Simulation summary

With HSE06 hybrid DFT, we obtain for ordered K₀.₂₅Rb₀.₇₅I (Cmmm) a volume of 50.2 Å³ per atom.
Calculations on Ag (Im-3m) with DFT (PBEsol) yield a volume of 16.8 Å³ per atom. Measurements on Ag (Fm-3m) find a volume of 17.05 Å³/atom (293 K, diffraction).
Calculations on CoCu2Al4 (C2/m) (+2% biaxial strain in the (001) plane) with HISS yield a volume of 13.4 Å³ per atom.
Calculations on Cs₃H₂F (Cmcm) with HSE06 hybrid DFT yield a volume of 30.7 Å³ per atom.
Calculations on Ge₂Bi₂S₅ (P-3m1) with optPBE-vdW yield a volume of 24.4 Å³ per atom.
Calculations on Fe₃Ni₂ (P4/mmm) with DFT (PBEsol) yield a volume of 10.8 Å³ per atom.
With MACE-MPA-0 (machine-learned potential), we obtain for MnCo2In (Fm-3m) a volume of 13.7 Å³ per atom.
With MACE-MPA-0 (machine-learned potential), we obtain for Cd₆MnTe₇ (R3m) a volume of 36.3 Å³ per atom.
Calculations on Pd2SbTe3 (P-3m1) with PET-OMat-S (machine-learned potential) yield a volume of 25.1 Å³ per atom.
Calculations on Ti₂Ta₃V₃ (Immm) with DFT (PBEsol) yield a volume of 15.6 Å³ per atom.
With DFT-LDA, we obtain for SrNiCuAu (Pm) (-0.5% biaxial strain in the (100) plane) a volume of 19.6 Å³ per atom.
With BEEF-vdW, we obtain for NaIn₃As₂S₂ (P-4m2) a volume of 29.1 Å³ per atom.
With rev-vdW-DF2, we obtain for Mo₃VS₂Se₆ (Pm) (under biaxial strain of +1.2% in the (001) plane) a volume of 19.9 Å³ per atom.
Calculations on ordered HfTe₀.₅Se₀.₅ (P-6m2) with SevenNet-l3i5 (machine-learned potential) yield a volume of 21.3 Å³ per atom.
Calculations on Hf₃TaAu₈ (Immm) with r2SCAN meta-GGA yield a volume of 17.9 Å³ per atom.
Calculations on Ba₂Y₂O₅ (P4/mmm) with TM yield a volume of 17.9 Å³ per atom.
With HSE06 hybrid DFT, we obtain for antifluorite Mg₂Ge (Fm-3m) a volume of 21.6 Å³ per atom.
Calculations on MgV5O12 (C2) with DFT (PBEsol) yield a volume of 13.2 Å³ per atom.
Calculations on Hf₂CrMn (Fm-3m) (uniaxial strain ∥ [111]: -1%) with MACE-MPA-0 (machine-learned potential) yield a volume of 16.3 Å³ per atom.
Calculations on MnN (I4/mmm) (-1% biaxial strain in the (001) plane) with PET-OMat-S (machine-learned potential) yield a volume of 8.3 Å³ per atom.
Calculations on K₂Na₂PoS (P4/nmm) with r2SCAN meta-GGA yield a volume of 31.3 Å³ per atom.
With r2SCAN meta-GGA, we obtain for Fe2SiGe (P21) (remark: doubtful) a volume of 11.7 Å³ per atom.
With r2SCAN meta-GGA, we obtain for cubic perovskite CsPbBr₃ a volume of 41.8 Å³ per atom. Measurements on CsPbBr3 (Pm-3m) find a volume of 40.45 Å³/atom (diffraction).
Calculations on NbPt₃ (Pm-3m) (uniaxial strain ∥ [001]: +1.5%) with r2SCAN+SOC yield a volume of 15.7 Å³ per atom. In the lab, unstrained NbPt3 (P21/m) shows a volume of 15.35 Å³/atom (diffraction).
With DFT (PBEsol), we obtain for KAg₂PO₄ (I-42m) a volume of 14.1 Å³ per atom.
With DFT (PBEsol), we obtain for KPrO2 (R-3m) a volume of 17.1 Å³ per atom. Experimentally, it has a volume of 17.83 Å³/atom (diffraction).
Calculations on LaMn2Si2N (Cmmm) (-1% uniaxial strain along [100]) with MACE-MPA-0 (machine-learned potential) yield a volume of 14.2 Å³ per atom.
With EAM (force field), we obtain for MgZr₂Pt₉ (P4/mmm) (under biaxial strain of -1% in the (110) plane) a volume of 16.9 Å³ per atom.
Calculations on MgNiC₂O₆ (R-3) with DFT (PBEsol) yield a volume of 9.0 Å³ per atom.
With GFN1-xTB (tight binding), we obtain for Pt8Al (I4/mmm) (-1% uniaxial strain along [001]) a volume of 16.5 Å³ per atom.
With DFT (PBEsol), we obtain for Zn7S2Se2Te3 (R3m) a volume of 23.8 Å³ per atom.
Calculations on RhSi₂ (Fm-3m) with PET-MAD-S 1.6 (machine-learned potential) yield a volume of 15.1 Å³ per atom.